Calculated properties

Formula, Space group, System, experiment, Method, Remark, Result
SrSeO3, P21/c, -, -, HSE, -, theoretical min. direct gap 5.95 eV
CdS3Sr2, Pnma, -, -, r²SCAN+rVV10, -, theoretical min. direct gap 2.83 eV
GePt6Rh, Amm2, -, -, r²SCAN, the magnetic order is undecided, largest local moment 1.00 μ_B; volume magnetization μ0M 0.15 T; spin polarization ratio at the Fermi energy (absolute value) 14 %; energy advantage of parallel spin alignment over the best alternative arrangement 3 meV per magnetic atom
RbSbOF4, P21/m, -, -, r²SCAN+rVV10, -, ΔHf -2.63 eV atom⁻¹
In18MoN20, Pmn2_1, point defect Cu_i, -, r²SCAN, -, relaxation volume of one Cu interstitial -0.5 Å^3; ΔM_tot of the cell on adding one Cu atom 0.00 μ_B
BaSe3S4, P3, -, -, r²SCAN+rVV10, -, theoretical band gap Eg 1.41 eV
Cd4Se3Te2Zn, R3m, anion: Se, -, r²SCAN, -, reaction energy for hydrolysis to H2Se 0.46 eV per H₂O
As2O7W, C2, "point defect V_O (q = 0), O-rich growth conditions", -, r²SCAN+U, -, ΔEf 0.55 eV
TbFeB4, Pbam, (211) surface, -, r²SCAN, -, surface energy per unit area 2.21 J/m^2
CNbTi, P3m1, -, -, r²SCAN, -, ρ 6.22 g/cm³; formation energy with respect to competing phases 69 meV atom⁻¹; cohesive energy of the solid 6.87 eV atom⁻¹; density of states at the Fermi energy 0.55 per eV per atom
La2MgZrO6, P21/c, -, -, r²SCAN, -, ΔHf -3.62 eV atom⁻¹
As2Cd2Se2Yb3, R-3m, point defect V_Se (q = 0), -, r²SCAN, -, change in total cell magnetization due to one vacancy 0.00 μ_B
Sr2BeZn3P4, P-3m1, -, -, r²SCAN, -, ΔHf -0.81 eV atom⁻¹
SbTe5, P-3m1, -, -, r²SCAN+D4, without spin-orbit coupling, theoretical band gap Eg 0.12 eV
CMoOs, Pnnm, -, -, r²SCAN, -, bulk modulus 373 GPa
thiospinel CuIr2S4, Fd-3m, -, -, r²SCAN+rVV10, -, shear elastic modulus 51 GPa; Young's modulus 135 GPa
Co3CuSi4, R3, -, -, r²SCAN, -, ΔHf -0.27 eV atom⁻¹
La3Sc2Ga3O12 garnet, -, -, -, HSE, -, theoretical band gap Eg 5.02 eV
Sc3HfC3, Pm-3m, -, -, r²SCAN+rVV10, the magnetic order is undecided, largest local moment 0.02 μ_B; volume magnetization μ0M 0.04 T; spin polarization ratio at the Fermi energy (absolute value) 26 %
CaCuP, P63/mmc, (11-24) surface, -, r²SCAN, -, surface energy per unit area 1.04 J/m^2
A15 triniobium germanide (221), Pm-3n, -, -, r²SCAN, -, surface energy per unit area 2.06 J/m^2
B8Ca23HgO24Sb8, P-6m2, -, -, r²SCANh, -, average volume per atom 18.2 Å³/atom
SrBi4Ti4O15 (SBTi), Cmc2_1, elements: metals, -, r²SCAN, -, formation energy E_f of the most favorable swap defect between two different elements 0.07 eV
CuSe2O5 (copper(II) diselenite), C2/c, -, "ordered moment 0.52 μB (for Cu, at 6 K, by neutron diffraction, on a single crystal)", r²SCAN+U+rVV10, -, largest local moment 0.69 μ_B; volume magnetization μ0M 0.00 T; energy advantage of parallel spin alignment over the best alternative arrangement -17 meV per magnetic atom
AgPt3Sn4 (0001), P-3m1, -, -, r²SCAN, -, surface energy per unit area 0.71 J/m^2
Al12Ru4Zr3, Cmcm, -, -, r²SCAN, -, shear elastic modulus 93 GPa; Young's modulus 232 GPa
AuTiW2, P4/nmm, -, -, r²SCAN, -, shear elastic modulus 103 GPa; Young's modulus 269 GPa
K4S4Sn, P-42_1c, -, -, HSE, -, theoretical band gap Eg 3.53 eV
AlCMn2, P6_3/mmc, -, -, r²SCAN, -, average volume per atom 11.3 Å³/atom
Ag15Ba16Sb15SiTe, Amm2, -, -, HSEsol, -, average volume per atom 30.9 Å³/atom
HLa8Pd8Sn4, Amm2, -, -, r²SCAN, -, average volume per atom 23.8 Å³/atom
SiC (carborundum), P2_1, -, "SiC (6H, P63mc): band gap 3.02 eV", r²SCAN, -, theoretical band gap Eg 2.82 eV